Computed values

YGa2 [P6/mmm] by rSCAN => cell volume per atom 20.8 Å³ per atom [observed: volume = 21.10 Å³/atom (diffraction)]